Calculated properties

DFT-PBEsol run on ZrAlN2 in I41/amd, no. 141 finished: V/N = 10.4 Å^3/atom
rVV10 run on HgCN2 in P21/c, no. 14 finished: V/N = 15.7 Å^3/atom; vs measured: volume = 15.25 Å³/atom (diffraction)
DFT-PBEsol run on MgSc2Rh in P4mm, no. 99, at p = 6 GPa finished: V/N = 18.1 Å^3/atom
DFT-PBEsol run on BaMg in Imma, no. 74 finished: V/N = 38.6 Å^3/atom
r²SCAN+D3(BJ) run on CdAt2 in R-3m, at 2 GPa finished: V/N = 35.9 Å^3/atom
DFT-r2SCAN run on Zn3Te2O in Cmc21 finished: V/N = 21.4 Å^3/atom
r²SCAN+rVV10 run on Au3Ag2 in C2/m, no. 12, (001) plane strained biaxially by -2.4% finished: V/N = 16.9 Å^3/atom
DFT-r2SCAN run on Cu2B2S3Se in C2, no. 5, (001) plane strained biaxially by -1% finished: V/N = 14.5 Å^3/atom
r²SCAN+rVV10 run on ScAl3N4 in P3m1, -1% biaxial strain in the (0001) plane finished: V/N = 11.2 Å^3/atom
SevenNet-l3i5 (machine-learned potential) run on Ca2Ni3As in R-3m finished: V/N = 16.0 Å^3/atom
DFT-r2SCAN run on ScIn2N3 in Immm, no. 71 finished: V/N = 12.3 Å^3/atom
SevenNet-0 (machine-learned potential) run on In3GaP2Sb2 in R3m, no. 160, (0001) plane strained biaxially by +3.6% finished: V/N = 30.9 Å^3/atom